Calculated properties

* Pt-Pd-Cu compound PtPd₂Cu in P4/mmm: r²SCAN a-axis length 3.855 angstrom, lattice constant c 3.827 angstrom, theoretical density 13.76 g/cm3, ⟨d_NN⟩ 2.716 angstrom
* Sc4Pt3Zn in P4/mmm, +1.6% biaxial strain in the (001) plane: SG4 atomic volume 17.7 Å³ per atom
* lithium nickel platinum selenide Li₄NiPtSe₄ in Cm: HSE theoretical energy band gap 1.24 eV
* RaSb₂O₆ in P-31m, biaxially strained by -1.5% in the (0001) plane: r²SCAN atomic volume 16.2 Å³ per atom
* Chevrel-phase Mo₃Te₄: BEEF-vdW (remark: doubtful: it includes the strain energy of another functional's geometry) E_form -0.22 eV per atom
* C₁₀H₁₀Cl₄N₂Pt in C2/m: r2SCAN+rVV10 atomic volume 11.3 Å³ per atom [lab value: volume 11.74 Å³/atom (173 K, diffraction)]
* Al₇N₂P₅ in I-4m2, at the lattice parameters of Ga₇N₂P₅: r²SCAN ⟨d_NN⟩ 2.213 angstrom, average nearest-neighbor distance at the 4-coordinate Al site 2.255 angstrom
* PtCo3Al4 in Im-3m: LAK average DOS within approximately ±0.2 eV of the Fermi level 0.347 states/eV per atom, DOS spin polarization near E_F 13.33 %, largest single-site spin moment (m_max) 0.960 μB